Simulation summary

With r2SCAN+rVV10, we obtain for Hg2ZnTeS2 (Cmc2_1) a bulk modulus B of 58 GPa.

With r2SCAN+U, we obtain for Y2V3O9 (P2_1) a bulk modulus B of 162 GPa.

With r²SCAN, we obtain for Sm2Co3Ga9 (Cmcm) a bulk modulus B of 119 GPa.

Calculations on Cu2ZnSiS4 (Pc) with r²SCAN yield a bulk modulus B of 86 GPa.

With r²SCAN, we obtain for Ni4Pd (I4/mmm) a bulk modulus B of 208 GPa.

Calculations on Cd3BeTe4 (I-42m) with r2SCAN+rVV10 yield a bulk modulus B of 47 GPa.

Calculations on MgBeSi2Sb4 (I-4) with r²SCAN yield a bulk modulus B of 54 GPa.

With r2SCAN+U, we obtain for Cu2NiSiO5 (C2/c) a bulk modulus B of 102 GPa.

With r2SCAN+rVV10, we obtain for Sr3Si2As4 (C2/c) a bulk modulus B of 48 GPa.

Calculations on Zr2Mo3Co (P6_3/mmc) with r²SCAN yield a bulk modulus B of 183 GPa.

With r2SCAN+rVV10, we obtain for aluminum monosulfide (R3m) a bulk modulus B of 35 GPa.

Calculations on triclinic hilgardite (Ca2B5O9Cl·H2O) (P1) with r²SCAN yield a bulk modulus B of 88 GPa.

Calculations on LaFeSi (P4/nmm) (NM calculation) with r²SCAN yield a bulk modulus B of 56 GPa.

With r²SCAN, we obtain for Fe4Co (I4/m) a bulk modulus B of 187 GPa.

Calculations on DyMgSn (I4/mmm) with r2SCAN+rVV10 yield a bulk modulus B of 64 GPa.

With r2SCAN+rVV10, we obtain for AlO(OH) (Cmc21) a bulk modulus B of 118 GPa. When AlO(OH) (Pmn21) is measured, the bulk modulus is 162.9 GPa (single crystal, Brillouin scattering).

Calculations on Co2CuGe2 (P3m1) with r²SCAN yield a bulk modulus B of 154 GPa.

Calculations on lanthanum copper oxysulfide (P4/nmm) with r²SCAN yield a bulk modulus B of 101 GPa.

Calculations on Zn2OSe (I-42d) with r²SCAN yield a bulk modulus B of 98 GPa.

Calculations on Ba2GeSe (Cmcm) with r2SCAN+rVV10 yield a bulk modulus B of 35 GPa.

Calculations on ScHf (P-6m2) with r²SCAN yield a bulk modulus B of 82 GPa.

With r2SCAN+rVV10, we obtain for cesium hexachloroplumbate(IV) (Fm-3m) a bulk modulus B of 15 GPa.

With r2SCAN+U, we obtain for Bi4MnFe3O12 (P1) a bulk modulus B of 67 GPa.

With r²SCAN, we obtain for ordered Mg0.5Cd0.5TiO3 (R3) a bulk modulus B of 171 GPa.